Simulation summary

formula & symmetry & system & method & remark & mean atomic volume [A^3/atom] & experiment \\
\hline
iron monosulfide & P$\bar{6}$m2 & at p = 12 GPa & SevenNet-l3i5 (machine-learned potential) & not the ground state & 11.6 & FeS (P-62c) at ambient pressure: volume = 15.10 Å³/atom (diffraction) \\
UCu$_2$Ge$_2$ & I4/mmm & - & SevenNet-0 (machine-learned potential) & - & 16.9 & - \\
LaY$_2$RhPd$_2$Sn$_3$ & Amm2 & - & mBEEF & - & 22.0 & - \\
Pb$_2$CdSnTe$_4$ & Cmmm & - & PET-MAD-S 1.6 (machine-learned potential) & - & 32.8 & - \\
Hf$_3$Zr$_3$GeSi$_2$ & P$\bar{6}$2m & (11$\bar{2}$0) in-plane biaxial strain of +1% & PET-OMat-S (machine-learned potential) & - & 19.8 & - \\
MgCuHfO$_4$ & Imma & - & MACE-MPA-0 (machine-learned potential) & - & 11.8 & - \\
Y$_4$Zn$_4$AlPb & P4/m & - & PBEsol & - & 21.7 & - \\
InGaMgSe$_4$ & R3m & - & HISS & - & 25.5 & - \\
V$_3$Mo$_5$ & Im$\bar{3}$m & - & SevenNet-l3i5 (machine-learned potential) & - & 15.0 & - \\
Sr2TeI2 & P-3m1 & - & r2SCAN+D3(BJ) & - & 42.2 & - \\
Sc$_6$Zn$_4$CdSi & Cmmm & - & HSE06 & - & 19.1 & - \\
palladium disulfide & Pnnm & (100) in-plane biaxial strain of +2.4% & TM & - & 17.8 & unstrained PdS2 (Pbca): volume = 18.99 Å³/atom (diffraction) \\
BaAg$_2$GeSe$_4$ & I$\bar{4}$2m & - & PET-MAD-S 1.6 (machine-learned potential) & - & 27.0 & BaAg2GeSe4 (I222): volume = 26.44 Å³/atom (diffraction) \\
Cs3RbSn4Bi4 & Cm & -3% uniaxial strain along [001] & r2SCAN & - & 42.8 & - \\
Co$_3$Ni & P$\bar{6}$m2 & (0001) in-plane biaxial strain of +0.5% & LDA & - & 10.1 & - \\
Cs$_4$PtO$_4$ & C2/m & (001) in-plane biaxial strain of -3% & r2SCAN & - & 23.4 & - \\
Ga2Se3 & P61 & - & r2SCAN & - & 25.3 & Ga2Se3 (Cc): volume = 24.56 Å³/atom (diffraction) \\
K2CaBr4 & I4/mmm & - & HSE06 & - & 38.4 & - \\
In$_2$CoNiSb$_2$ & R3m & - & MACE-MPA-0 (machine-learned potential) & - & 20.3 & - \\
Ir$_3$B$_2$ & Imma & -0.5% uniaxial strain parallel to [001] & PBEsol & - & 11.6 & - \\
Ba$_6$NiCu & P$\bar{3}$1c & - & PBEsol & - & 45.9 & - \\
Pt$_3$Rh$_2$Al & Cmmm & - & SevenNet-0 (machine-learned potential) & - & 14.8 & - \\
MgZn2S3 & C222 & - & SevenNet-0+D3(BJ) (machine-learned potential) & - & 20.4 & - \\
ScOs$_2$Ge$_2$ & I4/mmm & - & LDA & - & 16.4 & - \\
CsCrO2 & Fd-3m & - & MACE-MPA-0 (machine-learned potential) & - & 20.8 & - \\
LiScHfCoCu2Al3 & Pm & - & PET-OMat-S (machine-learned potential) & - & 15.5 & - \\
Fe$_6$Co$_2$PdNi & P4mm & - & HSE06 & - & 12.4 & - \\
Zr$_3$SSe$_3$Te$_2$ & Cm & - & rev-vdW-DF2 & - & 26.6 & - \\
Pb2TiO4 & I4/mmm & at 9 GPa & SevenNet-l3i5 (machine-learned potential) & - & 13.7 & - \\
RuIrCo & P3m1 & - & PET-OMat-S (machine-learned potential) & - & 13.2 & - \\
IrPt2Si4 & C2/m & - & PBEsol & - & 15.2 & - \\
CuAlO2 & I-42d & - & r2SCAN & - & 10.9 & CuAlO2 (R-3m): volume = 10.04 Å³/atom (diffraction) \\